Calculated properties

According to DFT (LDA), CsNaInBi (space group R3m) has a volume of 38 Å³ per atom.
Measurements on unstrained CuMnO2 (C2/m) find a volume of 11.38 Å³/atom (diffraction). At the PET-OMat-S (machine-learned potential) level, CuMnO<sub>2</sub> (space group P-1) (+0.5% axial strain in the [100] direction) shows a volume of 12 Å³ per atom.
According to DFT-r2SCAN, NbW6Al (space group P4/mmm) (+2.4% biaxial strain in the (001) plane, other dimensions held) has a density of states within about 0.2 eV of the Fermi level of 0.744 states/eV per atom, an energy relative to the unstrained cell of 32.07 meV/atom and a mean in-plane stress, positive in tension of 12.78 GPa.
At the SCAN level, zincblende aluminium phosphide (space group F-43m) shows a mean electron effective mass of 0.32 electron masses.
According to BEEF-vdW, Al<sub>6</sub>NP<sub>4</sub>As (space group P3m1) has an elastic constant C13 of 44.83 GPa, an elastic constant C33 of 186.3 GPa, an elastic constant C44 of 39.52 GPa, a Poisson's ratio (Hill average) of 0.337, a Vickers hardness (empirical estimate) of 4.742 GPa and a longitudinal speed of sound in a polycrystal of 6.929 km/s.
In the lab, C5H3I2N (Fmm2) at ambient pressure shows a volume of 16.30 Å³/atom (148 K, diffraction). According to PBEsol+D3(BJ), C<sub>5</sub>H<sub>3</sub>I<sub>2</sub>N (space group Fmm2) (at p = 1 GPa) has a volume of 14 Å³ per atom.
According to DFT-PBEsol, RuAl<sub>2</sub> (space group Pnma) has a volume of 14 Å³ per atom.
According to DFT-PBEsol, RuNi6Cu (space group P4/mmm) has a lowest optical phonon at the zone centre (negative if imaginary) of 149.6 cm⁻¹.
At the DFT (LDA) level, HgMgSe<sub>2</sub> (space group Pmmn) shows a reflectance at 589 nm of 38.73 %, a refractive index at 193 nm of 1.878 and an extinction coefficient at 193 nm of 1.624.
At the r2SCAN+D3(BJ) level, Zr<sub>2</sub>VS<sub>4</sub>Se<sub>2</sub> (space group P3m1) (at p = 4 GPa) shows a change in volume of -8.711 %.
At the DFT-HSE06 level, BaYMn<sub>4</sub>P<sub>4</sub> (space group P4/mmm) (at p = 3 GPa) shows a density of states within about 0.2 eV of the Fermi level of 0.280 states/eV per atom, a spin polarisation near the Fermi level of -30.60 % and a largest spin moment on one atom of 4.129 μB.
At the SOGGA level, NaFeO<sub>3</sub> (space group R-3) shows a calculated smallest direct gap of 0.848 eV.
According to DFT-r2SCAN, CrV2ZnN (space group P4/mmm) (on the lattice of CrFe2ZnN) (remark: doubtful) has an elastic Debye temperature of 541.2 K.
At the PBEsol+U level, In<sub>2</sub>VF<sub>6</sub> (space group C2/m) shows a largest spin moment on one atom of 1.079 μB.
According to DFT-HSE06, SrNiSO<sub>6</sub> (space group P312) ((0001)-plane biaxial strain: -0.5%) has a volume of 11 Å³ per atom.
At the SevenNet-l3i5 (machine-learned potential) level, Ca<sub>4</sub>Mn<sub>4</sub>P<sub>4</sub>CN<sub>3</sub> (space group I4mm) shows a bulk modulus of 94 GPa.
According to DFT-PBEsol, V<sub>2</sub>B (space group I4/mcm) (at p = 5 GPa) has a density of states within about 0.2 eV of the Fermi level of 0.603 states/eV per atom.
According to DFT-r2SCAN, BaHg<sub>2</sub> (space group Imma) has a volume of 31 Å³ per atom.
According to DFT-r2SCAN, K2NaYCl6 (space group R-3) (-1.5% biaxial strain in the (0001) plane) has a calculated smallest direct gap of 5.987 eV.
At the PET-OMat-S (machine-learned potential) level, RuCo<sub>2</sub>Ni (space group Cm) shows a lowest optical phonon at the zone centre (negative if imaginary) of 125.4 cm⁻¹.
At the PBE0 level, Nb2Sn3S10 (space group C2/m) (+4.5% shear strain between [010] and [100]) (remark: doubtful: the cells may differ in a second way, such as a distortion that only some of them made, so their differences needn't come from the stated change) shows a calculated band gap of 1.4 eV.
According to mBEEF, WCo<sub>2</sub>Al<sub>3</sub> (space group P4/mmm) has a formation energy of -0.4 eV per atom.
At the DFT-HSE06 level, Mo<sub>3</sub>Ru<sub>4</sub>Zn (space group R-3m) shows a density of states within about 0.2 eV of the Fermi level of 0.743 states/eV per atom.
According to DFT-HSE06, TiTaRu<sub>2</sub>Ga<sub>4</sub> (space group P4mm) (using the TiTaRu<sub>2</sub>Al<sub>4</sub> cell parameters) has a calculated band gap of 0.0 eV.